{"compound": "Mo₃WS₄Te₄", "system": "2D slab", "method": "DFT-r2SCAN", "remark": "doubtful", "electron affinity [eV]": 4.9}
{"compound": "epsilon-FeSi", "system": "(001)-oriented surface, 6.6 Å slab", "method": "DFT-PBE", "remark": "doubtful", "work function [eV]": 4.6}
{"compound": "trigonal Te", "space_group": "P3121", "system": "Bi substituting for Te, 1 in 27", "method": "PET-MAD-S 1.6 (machine-learned potential)", "substitution energy [eV]": -0.1}
{"compound": "Al₂InGa₂P₅", "space_group": "Imm2", "method": "PET-OMAD-S (machine-learned potential)", "shear modulus (Hill average) [GPa]": 39.28, "Young's modulus (Hill average) [GPa]": 100.7, "highest zone-centre vibration of the computed cell [cm⁻¹]": 452.0, "energy of mixing from In3Ga2P5 and Al3Ga2P5 in the I-4m2 structure [meV/atom]": 4.249}
{"compound": "HfNbC₂", "space_group": "P4/mmm", "system": "neutral Nb antisite on the Hf site (Nb_Hf), 32-atom simulation cell", "method": "DFT-r2SCAN", "density of states within about 0.4 eV of the Fermi level [states/eV per atom]": 0.273}
{"compound": "Bi2OS2", "space_group": "P4/nmm", "system": "sheet, 1 layer", "method": "PBE+D3(BJ)", "hole mass (harmonic mean over directions) [m_e]": 0.107}
{"compound": "Cu₄InGa₃O₈", "space_group": "C2/m", "system": "neutral Cu antisite on the Ga site (Cu_Ga) (site 1 of 2), 32-atom simulation cell", "method": "HSEsol", "remark": "doubtful", "net spin moment of the cell [μB]": 2}
{"compound": "WMoSe₄", "space_group": "Pmma", "system": "2D slab, layer count 2", "method": "r²SCAN+rVV10", "calculated smallest direct gap [eV]": 1.446, "measured": "bulk WMoSe4 (alloy, P63/mmc): smallest direct gap 1.6 eV (80 K, reflectance)"}
{"compound": "HfTaSi", "space_group": "Pnma", "system": "neutral Ta antisite on the Hf site (Ta_Hf), 24-atom simulation cell", "method": "SCAN", "density of states within about 0.4 eV of the Fermi level [states/eV per atom]": 0.419}
{"compound": "Ta₂VSi₆", "space_group": "C222", "method": "PET-MAD-S 1.6 (machine-learned potential)", "bulk modulus [GPa]": 169}
{"compound": "Sb2Te3", "space_group": "Pnma", "system": "sheet, 2 layers", "method": "PET-OMat-S+D3(BJ) (machine-learned potential)", "cleavage energy [J/m²]": 0.5}
{"compound": "NbCo2Al", "space_group": "P4/mmm", "system": "(110) surface, 7.9 Å film", "method": "DFT-PBE", "surface energy [J/m²]": 2.3}
{"compound": "NbW₂CrP₂", "space_group": "P4mm", "system": "Mn incorporated on the Nb sublattice (Mn_Nb), 1/4 substitution", "method": "DFT-PBE", "remark": "doubtful: the cell, or its vacuum, may be too small for this result", "mean distance from the doped site to its 14 nearest neighbours [Å]": 2.791}
{"compound": "ZrS₂", "system": "neutral S vacancy (V_S) in a sheet, 36-atom simulation cell", "method": "DFT (LDA)", "work function [eV]": 5.3}
{"compound": "Sc₃AlN₄", "space_group": "I4/mmm", "system": "Sn incorporated on the Sc sublattice (Sn_Sc) (site 2 of 2), 1/12 substitution", "method": "DFT-PBE", "substitution energy [eV]": 5.2}
{"compound": "SnGeSe2", "space_group": "Pmc21", "method": "rev-vdW-DF2", "calculated widest gap near the Fermi level [eV]": 0.639, "calculated gap between filled and empty levels [eV]": 0.639}